## CuO (cupric oxide), two-dimensional (2D) nanosheet
PBEsol results
E_vac − E_F: 4.99 eV

## Co3NiSi8 (C2/m), +1% biaxial strain in the (001) plane, other dimensions held
MACE-MPA-0 (machine-learned potential) results
strain energy E_s: 3.397 meV per atom
mean in-plane normal stress in the tension-positive convention: 4.036 GPa

## CrCo₃ (R3̄m)
PET-OMat-S (machine-learned potential) results
elastic constant C44: 89.27 GPa
Poisson's ratio (Hill): 0.258
longitudinal wave speed c_L in a polycrystal: 5.721 km s⁻¹
transverse elastic wave velocity in the polycrystal: 3.269 km s⁻¹
Θ_D (elastic): 488.6 K

## MoTe₂ (molybdenum ditelluride), two-dimensional (2D) nanosheet, +1.6% equibiaxial in-plane strain
PBE results
density of states within about 0.2 eV of the Fermi energy: 0.234 states/eV per atom

## InNbO2 (R-3m)
PBEsol results
cell parameter a: 2.989 Å
unit-cell edge length c: 22.11 Å
density: 6.980 g/cm³
mean NN distance: 2.328 Å

## In₂CTe (R3̄m), P = 1.5 GPa
PBE results
volumetric change: -2.013 %

## GeSi3 (Cm), +1% uniaxial strain along [001]
MACE-MPA-0 (machine-learned potential) results
cell volume per atom: 22.6 Å³ per atom

## SnGe (Imm2)
r²SCAN results
cell parameter a: 4.324 Å
cell parameter along the b axis: 4.338 Å
unit-cell edge length c: 30.78 Å
density: 5.503 g/cm³
mean NN distance: 2.622 Å
minimum Sn–neighbor distance d_min: 2.651 Å

## HfMoN₂ (P6̄m2)
PBE results
E_f: -0.90 eV per atom

## potassium nitrate phase IV (Pnma)
PBE results
remark: doubtful: it relaxed to a cell whose proportions differ from the given one's by over 8%
cell volume per atom: 16.5 Å³ per atom
experimental value: volume = 15.96 Å³/atom (298 K, diffraction)

## Li₃Cr₃CoO₈ (C2/m)
PBE+U results
cell parameter a: 10.11 Å
cell parameter along the b axis: 5.871 Å
unit-cell edge length c: 5.907 Å
β (conventional cell): 124.8 °

## CdSnS₂ (P6̄m2)
rev-vdW-DF2 results
E_f: -0.36 eV per atom